BaCaPdO4 (space group P2/m, no. 10) by r2SCAN+D3(BJ)-ATM -> highest zone-center phonon frequency of the computed cell 508.1 cm-1, Ba2PdO4–Ca2PdO4 mixing energy (Cmmm endmembers as reference) -6.269 meV/atom
Mg2CoO3 (space group P-3m1, no. 164) by rigid-ion Morse (force field) -> highest zone-center phonon frequency of the computed cell 695.2 cm-1
Ba3SrHf2Se8 (space group C2, no. 5) by DFT-r2SCAN -> highest zone-center phonon frequency of the computed cell 249.8 cm-1
Li3RhO4 (space group Cmmm), +1% biaxial strain in the (010) plane by DFT-HSE06 -> highest zone-center phonon frequency of the computed cell 720.2 cm-1, maximum site-projected spin moment 0.988 μ_B, strain-induced change in total energy 0.890 meV/atom, avg. in-plane stress (+ = tension) 1.611 GPa
Be2Hg4TeSe5 (space group Cm, no. 8) by DFT-HSE06 -> highest zone-center phonon frequency of the computed cell 487.0 cm-1, BeHg2Te3–BeHg2Se3 mixing energy (Cmc21 endmembers as reference) 10.77 meV/atom
Lu2ScInGaN5 (space group Imm2, no. 44) by SevenNet-0+D3(BJ) (machine-learned potential) -> highest zone-center phonon frequency of the computed cell 561.7 cm-1
AuAlS2 (space group I-42d, no. 122) by DFT-HSE06 -> highest zone-center phonon frequency of the computed cell 445.7 cm-1
RbCuO (space group Cmcm, no. 63) by DFT-r2SCAN -> highest zone-center phonon frequency of the computed cell 627.3 cm-1
RbBrF (space group I4/mmm, no. 139) by DFT-r2SCAN -> highest zone-center phonon frequency of the computed cell 288.4 cm-1
ordered Hf0.5Ti0.5Se2 (space group C2/c, no. 15) by r2SCAN+rVV10 -> highest zone-center phonon frequency of the computed cell 272.9 cm-1
ordered PtI0.75Br1.25 (space group P1, no. 1) by DFT-r2SCAN -> highest zone-center phonon frequency of the computed cell 232.8 cm-1, PtI2–PtBr2 mixing energy (P21/c endmembers as reference) 8.172 meV/atom
In4NSbPAs (space group Cm, no. 8) by DFT-r2SCAN -> highest zone-center phonon frequency of the computed cell 493.7 cm-1, In4NP2As–In4NSb2As mixing energy (Cm endmembers as reference) -5.602 meV/atom
VCuPd2 (space group P4/mmm, no. 123) by SevenNet-0 (machine-learned potential) -> highest zone-center phonon frequency of the computed cell 234.1 cm-1
Rb3Au2I (space group Immm) by DFT-HSE06 -> highest zone-center phonon frequency of the computed cell 84.04 cm-1
Sr2TiSnO6 (space group I4/m) by DFT-PBEsol -> highest zone-center phonon frequency of the computed cell 785.1 cm-1
Ta3Mn3Ir3AlTl2 (space group Imm2, no. 44) by DFT-HSE06 -> highest zone-center phonon frequency of the computed cell 334.3 cm-1, TaMnIrAl–TaMnIrTl mixing energy (F-43m endmembers as reference) -0.292 meV/atom
VWGe4 (space group C2/m, no. 12) by PET-MAD-S 1.6 (machine-learned potential) -> highest zone-center phonon frequency of the computed cell 299.1 cm-1
magnesium metastannate (space group P2_1/m, no. 11) by DFT-r2SCAN -> highest zone-center phonon frequency of the computed cell 725.0 cm-1
lead(II) metavanadate (space group C222, no. 21) by DFT-r2SCAN -> highest zone-center phonon frequency of the computed cell 972.5 cm-1
strontium tin oxide (space group R-3, no. 148) by DFT-r2SCAN -> highest zone-center phonon frequency of the computed cell 617.8 cm-1
K2TlIn3Br6 (space group C2, no. 5) by DFT-PBEsol -> highest zone-center phonon frequency of the computed cell 123.2 cm-1, KTl2Br3–KIn2Br3 mixing energy (Immm endmembers as reference) 0.092 meV/atom
Ti2Pd (space group Fmmm, no. 69) by EAM (force field) -> highest zone-center phonon frequency of the computed cell 269.5 cm-1
manganese monotelluride (space group Cmc2_1, no. 36) by GAM -> highest zone-center phonon frequency of the computed cell 168.8 cm-1, maximum site-projected spin moment 4.407 μ_B; vs observed: MnTe (hexagonal NiAs type, P63/mmc): ordered moment = 4.8 μB (for Mn, neutron diffraction)
RbP3 (space group I4/mcm, no. 140) by r2SCAN+D3(BJ) -> highest zone-center phonon frequency of the computed cell 824.3 cm-1
Al3InS4Se2 (space group Cm, no. 8) by DFT-r2SCAN -> highest zone-center phonon frequency of the computed cell 483.5 cm-1, In2S2Se–Al2S2Se mixing energy (I41md endmembers as reference) -1.252 meV/atom
MgBePb2P2As2 (space group P1, no. 1) by SevenNet-0 (machine-learned potential) -> highest zone-center phonon frequency of the computed cell 476.2 cm-1
CsAcSe2 (space group R-3m, no. 166) by DFT-r2SCAN -> highest zone-center phonon frequency of the computed cell 145.9 cm-1
Fr2Na3ICl4 (space group Cm, no. 8) by DFT-PBEsol -> highest zone-center phonon frequency of the computed cell 218.3 cm-1, Fr2Na3I5–Fr2Na3Cl5 mixing energy (C2/m endmembers as reference) 17.65 meV/atom
BaSe3 (space group Aea2) by PET-OMAD-S (machine-learned potential) -> highest zone-center phonon frequency of the computed cell 251.6 cm-1
NbW3 (space group Pm-3n, no. 223) by MACE-MPA-0 (machine-learned potential) -> highest zone-center phonon frequency of the computed cell 213.3 cm-1, ΔE_mix vs. Pm-3n W and Pm-3n Nb 77.92 meV/atom
BaSrCa2Zn2Te6 (space group Amm2, no. 38) by PET-OMAD-S (machine-learned potential) -> highest zone-center phonon frequency of the computed cell 203.6 cm-1, BaCaZnTe3–SrCaZnTe3 mixing energy (Cmcm endmembers as reference) 1.845 meV/atom
Sr2CdPAs (space group P2_1/m, no. 11) by DFT-r2SCAN (remark: doubtful: a reported test of magnetic order or of stability may not show what is said of it) -> highest zone-center phonon frequency of the computed cell 287.8 cm-1